According to r²SCAN+U, Rb2GeO3 in P-1 has a volume per atom of 19 A^3/atom. Measurements on Rb2GeO3 (P21/c) find a volume of 19.72 Å³/atom (diffraction). At the r²SCAN level, Cs$_2$GaSbF$_6$ in C2/m (spin-restricted) shows a volume per atom of 22 A^3/atom. At the r²SCAN level, TcMn$_6$Ir$_6$ in Cmcm shows a volume per atom of 14 A^3/atom. According to r²SCAN+rVV10, Ca$_3$GaAs$_3$ in Pnma has a volume per atom of 24 A^3/atom. At the r²SCAN level, Th$_2$RuRhGe$_2$ in Imm2 shows a volume per atom of 22 A^3/atom. According to r²SCAN+rVV10, BiAu$_3$I$_6$ in P312 has a volume per atom of 37 A^3/atom. According to r²SCAN+rVV10, RbAuCl2 in I4/mcm has a volume per atom of 29 A^3/atom. According to r²SCAN+rVV10, Mg2SnS4 in I-4 has a volume per atom of 24 A^3/atom. According to r²SCAN+rVV10, Li4CaEuSi2 in R-3m has a volume per atom of 18 A^3/atom. According to r²SCAN, Ag2BaSiTe4 in I222 has a volume per atom of 33 A^3/atom. According to GGA-PBE, sodium triborate in Cc has a volume per atom of 11 A^3/atom. Experiment gives NaB3O5 (P21/c) a volume of 11.12 Å³/atom (diffraction). According to r²SCAN, betaII-lithium iron silicate has a volume per atom of 10 A^3/atom. When it is measured, the volume is 10.44 Å³/atom (diffraction).